Calculated properties

| Formula | Space group | Case | Theory | Remark | Result | experiment |
|---|---|---|---|---|---|---|
| CrAuO₂ | R-3m, No. 166 | - | PBE | - | lattice constant a 3.034 Å; unit-cell edge length c 18.66 Å; density 9.408 g/cc; mean nearest-neighbour distance 2.038 Å; minimum nearest-neighbour distance 2.006 Å | - |
| YPtBi | F-43m | neutral Bi vacancy, 24-atom cell, from the pure elements | PET-OMat-S (machine-learned potential) | - | formation enthalpy 2.94 eV | - |
| ordered Mg₀.₇₅Zn₀.₂₅O | Pm-3m, No. 221 | V(Mg)⁰ defect, 32-atom host supercell, chemical potentials taken from the elemental phases | SevenNet-l3i5+D3(BJ) (machine-learned potential) | - | formation enthalpy 7.46 eV | - |
| ordered Mg₀.₈Cd₀.₂S(11-20) slab | R3m, No. 160 | 8.1 Å thick film | revTPSS | - | ionization potential 6.27 eV | - |
| fcc palladium | - | - | MS2 | - | electronic density of states near the Fermi level (within about 0.2 eV) 2.046 states/eV per atom; average Fermi velocity 2.918 10⁵ m/s | - |
| griceite (lithium fluoride) | - | V(Li)⁰ defect, Li-rich limit, 54-atom supercell | PET-OMat-S (machine-learned potential) | - | formation enthalpy 4.94 eV | - |
| PtPdSi2 | P21/m | (010) surface, 3.6 Å film | PBEsol | - | electronic density of states near the Fermi level (within about 0.2 eV) 0.623 states/eV per atom | - |
| SiCO₄(010) slab | Cc, No. 9 | 11.7 Å thick film | PBE+D3 | - | EA 5.44 eV | - |
| titanium mononitride | I4/mmm, No. 139 | F(N) defect, +0.75% biaxial strain in the (001) plane, 1/16 doping | PBEsol | - | electronic density of states near the Fermi level (within about 0.4 eV) 0.407 states/eV per atom | - |
| YSc2In2N5 | I4mm | (110) surface, 7.0 Å film | PBE | - | mean nearest-neighbour distance 2.248 Å; slab thickness between the outermost nuclei 4.835 Å; minimum nearest-neighbour distance 2.165 Å | - |
| MnCoBi3Sb | Pm | - | PBE | doubtful: the cell and its end members may not have kept one structure | alloy formation enthalpy from the P2/m parent compounds MnCoSb₄ and MnCoBi₄ 9.402 meV per atom | - |
| Ga₇AsSb₆ | R3m, No. 160 | - | r²SCAN | - | electronic density of states near the Fermi level (within about 0.4 eV) 0.024 states/eV per atom | - |
| NiPtGeSi(110) slab | Pmc2₁, No. 26 | 9.1 Å thick film | MACE-MPA-0 (machine-learned potential) | - | E_surf 1.02 J m-2 | - |
| arsenic(III) telluride | C2/m, No. 12 | - | PBE+D3(BJ) | doubtful: the gap is so narrow that the bands may be crossed or inverted | theoretical direct band gap 0.439 eV | band gap 1.0 eV (monoclinic, 0 K) |
| chalcopyrite AGS(110) slab | I-42d, No. 122 | 8.2 Å thick film | PBE | - | mean nearest-neighbour distance 2.318 Å; slab thickness between the outermost nuclei 7.157 Å; minimum nearest-neighbour distance 2.185 Å | - |
| zirconium oxide | P4₂/nmc, No. 137 | - | r²SCAN | - | cell volume per atom 11.3 Å³ per atom | volume 11.13 Å³/atom (diffraction) |